Zr3TiAs4 (P3m1), at 7.5 GPa by r²SCAN -> cell length a 3.711 Å, length of lattice vector c 12.51 Å, mass density 6.914 g/cm^3, average nearest-neighbor distance 2.610 Å, smallest first-neighbour distance of arsenic 2.501 Å, distance from As to its farthest first-shell neighbor 2.741 Å
Ti4CoCu (P4/mmm), -0.5% biaxial strain in the (110) plane by GGA-PBEsol -> cell length a 2.927 Å, length of lattice vector c 9.971 Å, mass density 6.101 g/cm^3, average nearest-neighbor distance 2.597 Å, smallest first-neighbour distance of cobalt 2.535 Å, distance from Co to its farthest first-shell neighbor 2.552 Å
Pb2Sn2MgS5 (lead tin magnesium sulfide) (R3m), under 4 GPa pressure by r²SCAN -> cell length a 3.977 Å, length of lattice vector c 49.66 Å, mass density 6.125 g/cm^3, average nearest-neighbor distance 2.792 Å, smallest first-neighbour distance of sulfur 2.645 Å, distance from S to its farthest first-shell neighbor 2.943 Å
Mg2ZnCdO4 (magnesium zinc cadmium oxide) (C2/m) by r²SCAN -> cell length a 10.26 Å, lattice parameter b 3.072 Å, length of lattice vector c 5.363 Å, mass density 5.791 g/cm^3, average nearest-neighbor distance 2.114 Å
Nb2MoRu4Ag (P4/mmm) by r²SCAN -> cell length a 4.373 Å, mass density 10.74 g/cm^3, average nearest-neighbor distance 2.693 Å, smallest first-neighbour distance of molybdenum 2.673 Å, distance from Mo to its farthest first-shell neighbor 2.673 Å
KNaPuCl6 (Cm), +3% biaxial strain in the (001) plane by GGA-PBEsol -> cell length a 12.63 Å, lattice parameter b 7.438 Å, length of lattice vector c 6.942 Å, mass density 3.206 g/cm^3, average nearest-neighbor distance 2.648 Å, smallest first-neighbour distance of potassium 3.008 Å
trigonal BaSi2 (P-3m1) by r²SCAN -> cell length a 4.053 Å, length of lattice vector c 5.376 Å, mass density 4.200 g/cm^3, average nearest-neighbor distance 2.730 Å, smallest first-neighbour distance of barium 3.313 Å, distance from Ba to its farthest first-shell neighbor 3.313 Å [measured: a = 4.061, c = 5.293 Å (polycrystal, powder XRD), density = 4.26 g/cm³ (high-pressure form, EuGe2 type)]
Ag2Ta2Se5S (Cm), uniaxial strain ∥ [010]: -2% by r²SCAN -> cell length a 14.81 Å, lattice parameter b 3.446 Å, length of lattice vector c 8.131 Å, mass density 8.038 g/cm^3, average nearest-neighbor distance 2.578 Å, smallest first-neighbour distance of sulfur 2.529 Å
C10H24N2NiO6 (C2), at 4 GPa by r²SCAN+rVV10 -> cell length a 9.258 Å, lattice parameter b 5.659 Å, length of lattice vector c 12.27 Å, mass density 1.790 g/cm^3, average nearest-neighbor distance 1.109 Å, smallest first-neighbour distance of nickel 2.023 Å [measured: C10H24N2NiO6 (C2): a = 9.85, b = 6.428, c = 13.097 Å (single crystal, 150 K, single-crystal X-ray diffraction, on the paper's own axes)]
intermetallic Pt7Ag4 (C2/m) by r²SCAN -> cell length a 18.65 Å, lattice parameter b 2.774 Å, length of lattice vector c 7.000 Å, mass density 17.07 g/cm^3, average nearest-neighbor distance 2.752 Å, angle between the a and c axes of the conventional cell 105.0 degrees
NiTa2F12 (nickel tantalum fluoride) (P-1) by r²SCAN+rVV10 -> cell length a 4.928 Å, lattice parameter b 5.335 Å, length of lattice vector c 8.636 Å, mass density 5.570 g/cm^3, average nearest-neighbor distance 1.908 Å
In4GaSb2As3 (Cm), -0.5% biaxial strain in the (100) plane by r²SCAN -> cell length a 22.82 Å, lattice parameter b 4.365 Å, length of lattice vector c 6.176 Å, mass density 5.588 g/cm^3, average nearest-neighbor distance 2.609 Å, smallest first-neighbour distance of antimony 2.653 Å
c-sodium thioantimonate by GGA-PBEsol -> cell length a 7.112 Å, mass density 2.945 g/cm^3, average nearest-neighbor distance 2.568 Å [measured: a = 7.191 Å (cubic)]
Na3Ba3As2Bi (P-62m), under 3 GPa pressure by HSE06 -> cell length a 8.008 Å, length of lattice vector c 4.793 Å, mass density 5.238 g/cm^3, average nearest-neighbor distance 3.168 Å
Sc2Al3BN6 (R3), (0001)-plane biaxial strain: +3% by GGA-PBEsol -> cell length a 5.644 Å, length of lattice vector c 14.11 Å, mass density 3.401 g/cm^3, average nearest-neighbor distance 1.815 Å, smallest first-neighbour distance of boron 1.609 Å, distance from B to its farthest first-shell neighbor 1.732 Å
15R-SiC (R3m) by r²SCAN -> cell length a 3.077 Å, length of lattice vector c 37.77 Å, mass density 3.225 g/cm^3, average nearest-neighbor distance 1.884 Å, smallest first-neighbour distance of carbon 1.883 Å, distance from C to its farthest first-shell neighbor 1.894 Å [measured: a = 3.073, c = 37.7 Å (15R), density = 3.21 g/cm³ (15R)]
TaIr2 (Cmmm), -1.5% uniaxial strain along [100] by r²SCAN -> cell length a 3.873 Å, lattice parameter b 12.12 Å, length of lattice vector c 3.890 Å, mass density 20.57 g/cm^3, average nearest-neighbor distance 2.724 Å, smallest first-neighbour distance of iridium 2.711 Å
In2Al2SeS3 (C2/m) by GGA-PBEsol -> cell length a 10.51 Å, lattice parameter b 5.818 Å, length of lattice vector c 13.55 Å, mass density 3.688 g/cm^3, average nearest-neighbor distance 2.396 Å, angle between the a and c axes of the conventional cell 94.08 degrees
intermetallic RePd5 (Cmmm), (001)-plane biaxial strain: -2.4% by r²SCAN -> cell length a 3.804 Å, lattice parameter b 11.39 Å, length of lattice vector c 3.998 Å, mass density 13.77 g/cm^3, average nearest-neighbor distance 2.645 Å, smallest first-neighbour distance of palladium 2.627 Å
intermetallic WMoRuCu (Pmm2), under 10 GPa pressure by r²SCAN -> cell length a 2.727 Å, lattice parameter b 4.307 Å, length of lattice vector c 4.683 Å, mass density 13.42 g/cm^3, average nearest-neighbor distance 2.644 Å, smallest first-neighbour distance of tungsten 2.676 Å
GeIBr2 (C2/m), at 2 GPa by HSE06+D3 -> cell length a 6.744 Å, lattice parameter b 11.21 Å, length of lattice vector c 7.588 Å, mass density 4.429 g/cm^3, average nearest-neighbor distance 2.333 Å, smallest first-neighbour distance of germanium 2.286 Å
Zr5Te4 (zirconium telluride) (I4/m), (001)-plane biaxial strain: -1.6% by r²SCAN -> cell length a 10.69 Å, length of lattice vector c 3.929 Å, mass density 7.154 g/cm^3, average nearest-neighbor distance 2.935 Å, smallest first-neighbour distance of tellurium 2.919 Å, distance from Te to its farthest first-shell neighbor 3.061 Å [measured: unstrained Zr5Te4 (I4/m): a = 10.766, c = 3.842 Å (293 K, diffraction)]
AgAlGeO4 (I-4), -2.4% biaxial strain in the (001) plane by r²SCAN -> cell length a 4.965 Å, length of lattice vector c 24.05 Å, mass density 4.562 g/cm^3, average nearest-neighbor distance 1.805 Å, smallest first-neighbour distance of aluminum 1.728 Å, distance from Al to its farthest first-shell neighbor 1.786 Å
PtSeO4 (Cmcm), under 2.5 GPa pressure by HSE06 -> cell length a 6.461 Å, lattice parameter b 6.773 Å, length of lattice vector c 6.365 Å, mass density 8.061 g/cm^3, average nearest-neighbor distance 1.843 Å, smallest first-neighbour distance of oxygen 1.685 Å
CuAg3V4O12 (copper silver vanadium oxide) (Immm), (001)-plane biaxial strain: -3% by GGA-PBEsol -> cell length a 7.118 Å, lattice parameter b 7.119 Å, length of lattice vector c 7.630 Å, mass density 6.725 g/cm^3, average nearest-neighbor distance 1.935 Å, smallest first-neighbour distance of copper 1.961 Å
Ge4SeTe3 (Cm), (001)-plane biaxial strain: -3.6% by HSE06 -> cell length a 7.324 Å, lattice parameter b 3.972 Å, length of lattice vector c 14.78 Å, mass density 5.942 g/cm^3, average nearest-neighbor distance 2.720 Å, smallest first-neighbour distance of selenium 2.608 Å
Hg5Se3Te2 (Imm2), under 1 GPa pressure by r²SCAN -> cell length a 4.466 Å, lattice parameter b 22.30 Å, length of lattice vector c 6.276 Å, mass density 7.942 g/cm^3, average nearest-neighbor distance 2.685 Å, smallest first-neighbour distance of mercury 2.647 Å
SrCF (C2/m) by HSE06 -> cell length a 7.225 Å, lattice parameter b 4.111 Å, length of lattice vector c 7.248 Å, mass density 3.676 g/cm^3, average nearest-neighbor distance 2.087 Å, angle between the a and c axes of the conventional cell 95.40 degrees
Ti2P2O9 (P21/c), uniaxial strain ∥ [010]: +1.6% by HSE06 -> cell length a 5.165 Å, lattice parameter b 11.32 Å, length of lattice vector c 14.41 Å, mass density 2.463 g/cm^3, average nearest-neighbor distance 1.584 Å, smallest first-neighbour distance of titanium 1.705 Å
Ag2Al (Pmmn), -1.5% biaxial strain in the (001) plane by r²SCAN -> cell length a 2.923 Å, lattice parameter b 3.902 Å, length of lattice vector c 8.637 Å, mass density 8.184 g/cm^3, average nearest-neighbor distance 2.771 Å, smallest first-neighbour distance of aluminum 2.745 Å [measured: unstrained Ag2Al (Mg type (hP2), P63/mmc): density = 8.12 g/cm³]
PdSiS (Pca21) by r²SCAN -> cell length a 5.803 Å, lattice parameter b 5.931 Å, length of lattice vector c 5.735 Å, mass density 5.605 g/cm^3, average nearest-neighbor distance 2.250 Å
intermetallic Ag4CuIn3 (P3m1), (11-20)-plane biaxial strain: +1.6% by r²SCAN -> cell length a 3.132 Å, length of lattice vector c 18.47 Å, mass density 9.030 g/cm^3, average nearest-neighbor distance 2.861 Å, smallest first-neighbour distance of copper 2.683 Å, distance from Cu to its farthest first-shell neighbor 2.756 Å